Simulation summary

Formula; Symmetry; Case; Theory; Remark; Result; observed
zincblende mercury sulfide; -; chlorine incorporated on the sulfur sublattice, 12.5% Cl; r²SCAN; -; "lattice constant a 6.004 Å; mean distance from the doped site to its 4 nearest neighbours 2.875 Å; change in volume per atom 3.849 %"; -
monoclinic AlB6N7; #5; neutral hydrogen interstitial, 56-atom cell; HSE; -; "computed widest gap near the Fermi level 3.151 eV; computed gap between filled and empty levels 1.704 eV; net spin moment of the cell 1 μB; largest spin moment on one atom 0.171 μB"; -
tetragonal SrRuPF; #129; (100)-oriented surface, 10.0 Å film; HISS; doubtful: it includes the strain energy of another functional's geometry; surface energy 1.32 J/m²; -
monoclinic Ra2Sr4NiPdO10; #12; -; r²SCAN; doubtful; density of states within about 0.4 eV of the Fermi level 0.581 states/eV per atom; -
CoIn2; Fddd; (100) surface, 7.7 Å film; HSE; -; computed band gap 0.00 eV; -
σ-nickel pyrophosphate; #14; -; r²SCAN; not the ground state; volume 10.3 Å³ per atom; volume = 10.42 Å³/atom (diffraction)
rhombohedral CuInSn; #166; (11-20)-oriented surface, 4.5 Å film; HSE; doubtful: it includes the strain energy of another functional's geometry; surface energy 0.60 J/m²; -
monoclinic magnesium tungstate; #15; -; r2SCAN+D3(BJ); -; energy of formation -2.61 eV per atom; MgWO4 (P2/c): formation enthalpy = -1517 kJ/mol, or -2.6206 eV/atom (298 K)
orthorhombic CaPdO3; #63; neutral palladium-on-calcium antisite defect, 30-atom cell, from the pure elements; WC; doubtful: it includes the strain energy of another functional's geometry; defect formation energy 7.05 eV; -
tetragonal RhPt5; #123; copper incorporated on the platinum sublattice (site 3 of 3), 1 in 45; r²SCAN; -; density of states within about 0.4 eV of the Fermi level 1.419 states/eV per atom; -
RuCu8Al3; P3m1; neutral Ru-on-Cu antisite (site 1 of 8), 36-atom cell, from the pure elements; r²SCAN; doubtful; defect formation energy 0.24 eV; -
orthorhombic SnGeTe3; #46; -; HSE; doubtful: the cell isn't fully relaxed; density of states within about 0.4 eV of the Fermi level 0.201 states/eV per atom; -
monoclinic RhTeBr; #11; -; PBEsol+DMFT; -; "largest lasting moment of a d shell in the paramagnet 0.033 μB; largest instantaneous moment of a d shell 1.142 μB"; -
tetragonal cadmium sulfide; #136; -; HSE; -; volume 26.8 Å³ per atom; CdS (F-43m): volume = 24.81 Å³/atom (diffraction)
tetragonal Sc2InAlN4; #99; -; MS-PBEl; -; computed band gap 0.48 eV; -
Au2InAlTe4; I-42m; -; HSE; -; mean electron mass 0.04 electron masses; -